Calculated properties

Crystal  Space group  System  observed  Method  Remark  Result
Ta4MoS10  R3m, #160  vanadium incorporated on the tantalum sublattice (site 4 of 4), 25% V  -  PBEsol+DMFT  -  maximum long-time d-shell magnetic moment in the paramagnetic phase 0.556 μ_B; maximum instantaneous local moment of a d shell 1.835 μ_B
Nb3V (110) surface  Fm-3m, #225  9.1 Å film  -  DFT (PBEsol)  -  D(E) averaged from about 0.2 eV below to about 0.2 eV above EF 1.415 states/eV per atom
InSnO3  P-31m  -  -  BLYP  -  atomic volume 19 Å³ per atom
Cd4HgS2Te3  Cm, #8  -  -  DFT (PBEsol)  doubtful: the gap is so narrow that the bands may be inverted  me* 0.04 m₀
Mg2Pt4Pd2B  -  slab cut parallel to the (101) plane, about 9 Å thick ({111} on the underlying cubic axes), with Cd for the outermost Mg  -  r2SCAN meta-GGA  -  computed band gap 0.0 eV
CoPdNi2  P-6m2  -  -  SevenNet-0 (machine-learned potential)  without LO-TO splitting  maximum zone-center phonon frequency (no LO-TO splitting) 297 cm-1
spinel Mg2VO4  -  -  -  PBEsol+SOC  -  D(E) averaged from about 0.4 eV below to about 0.4 eV above EF 0.369 states/eV per atom; maximum atom-resolved spin moment 0.954 μ_B; magnitude of the largest atomic orbital magnetic moment 0.024 μ_B
Pd2B  Pnnm  -  a = 4.692, b = 5.127, c = 3.11 Å (diffraction, on the paper's own axes)  r2SCAN meta-GGA  -  cell length a 4.705 Å; b lattice parameter 5.142 Å; c 3.145 Å
Li3Tl2Br5  C2/m, #12  -  -  DFT (PBEsol)  -  ΔEf -1.3 eV atom⁻¹
Sr2PbZr3F18  Immm, #71  -  -  r2SCAN meta-GGA  -  ΔEf -3.9 eV atom⁻¹
rock-salt hafnium(III) nitride  -  aluminum incorporated on the hafnium sublattice (Al_Hf), 1 in 16  -  DFT (PBEsol)  doubtful  ΔE_sub 2.2 eV
Ba2SrB2O6  C2/m  -  -  r2SCAN meta-GGA  doubtful  direction-averaged hole mass mh (harmonic mean) 1.965 m₀
Ba2Mg4InGa3  P-4m2  Li substituting for Mg (site 2 of 3), 1 in 16  -  r2SCAN meta-GGA  -  D(E) averaged from about 0.4 eV below to about 0.4 eV above EF 0.604 states/eV per atom
WIr3  Pmmn  -  -  HSE06 hybrid DFT  -  D(E) averaged from about 0.2 eV below to about 0.2 eV above EF 0.400 states/eV per atom
V2FeGa (110) surface  Ama2, #40  5.6 Å film  -  r2SCAN meta-GGA  doubtful  work function Φ 4.3 eV
MnBiS2Br  C2/m, #12  indium incorporated on the manganese sublattice (In_Mn) (next to 4 Br and 2 S), 1 in 6  -  TM  not the ground state  total spin moment ms of the cell 24 μ_B; maximum atom-resolved spin moment 4.393 μ_B
In2GaP2Sb (010) surface  Imm2, #44  6.3 Å film  -  r2SCAN meta-GGA  -  ionisation energy 4.7 eV
Au2Cu8Ge  -  slab cut parallel to the (100) plane, about 13 Å thick (on the ordered crystal's own axes)  -  DFT (PBEsol)  -  work function Φ 5.0 eV
Ta2Nb  I4/mmm  (100) surface, 9.8 Å film  -  vdW-DF-cx  doubtful: it includes the strain energy of another functional's geometry  E_surf 2.9 J m-2
IrGe4  C2/c, #15  -  -  r2SCAN+SOC  -  D(E) averaged from about 0.4 eV below to about 0.4 eV above EF 0.306 states/eV per atom
Hf2S3Se  P3m1, #156  arsenic incorporated on the sulfur sublattice (As_S) (site 1 of 3), 1 in 12  -  MGGAC  doubtful  computed widest gap in the density of states around EF 0.530 eV
Sc4Pd2Ag  -  (0001) film, about 15 Å thick (on the ordered crystal's own axes)  -  optB88-vdW  -  work function Φ 2.8 eV
Y3ScAl4  P4/mmm, #123  tin incorporated on the aluminum sublattice (Sn_Al) (8-fold site), 1 in 16  -  r2SCAN+D3(BJ)  doubtful: it includes the strain energy of another functional's geometry  ΔE_sub -0.3 eV
HgZnSTe  Cm, #8  -  -  r2SCAN meta-GGA  -  atomic volume 27 Å³ per atom